Q: What does DFT-HSE06 give for FeAlO3 (space group R-3)?
A: The formation energy is -2.42 eV per atom.

Q: What does DFT-r2SCAN give for Cu3Au-type PtCu3?
A: The formation energy is -0.16 eV per atom.
Measurements on it find a formation enthalpy of -43.2 kJ/mol.

Task: estimate the r²SCAN+rVV10 result for KLi3In4Te8 (space group #81).
Answer: formation energy -0.71 eV per atom

Q: What does r²SCANh give for MnBe2P2 (space group #164)?
A: The formation energy is -0.45 eV per atom.

Q: What does r²SCAN+rVV10 give for Na18Mg18RhSnBi16 (space group #99)?
A: The formation energy is -0.46 eV per atom.

Q: What does DFT-r2SCAN give for MgCo4ZnB4 (space group #13)?
A: The formation energy is -0.18 eV per atom.

Task: estimate the DFT-r2SCAN result for BaTcO3 (space group Pm-3m).
Answer: formation energy -2.41 eV per atom

Task: estimate the r²SCAN+U result for Sr2TbMoO6 (space group #12).
Answer: formation energy -3.07 eV per atom

Q: What does DFT-r2SCAN give for Mn3Al2B4 (space group #71)?
A: The formation energy is -0.31 eV per atom.

Task: estimate the r²SCAN+D4 result for SbTeSe (space group #2).
Answer: formation energy -0.17 eV per atom

Q: What does DFT-PBEsol give for ScTe (space group P4/nmm)?
A: The formation energy is -1.19 eV per atom.

Task: estimate the r²SCAN+rVV10 result for Cs5AgI4 (space group #83).
Answer: formation energy -1.40 eV per atom

Q: What does DFT-HSE06 give for K2TaNbO6 (space group R3)?
A: The formation energy is -2.66 eV per atom.

Task: estimate the HSEsol result for PbLa7GaAl7O24 (space group #1).
Answer: formation energy -3.27 eV per atom

Q: What does r²SCAN+rVV10 give for TlYTeSe (space group #160)?
A: The formation energy is -1.42 eV per atom.

Task: estimate the DFT-r2SCAN result for LaRh2Si2 (space group #139).
Answer: formation energy -1.13 eV per atom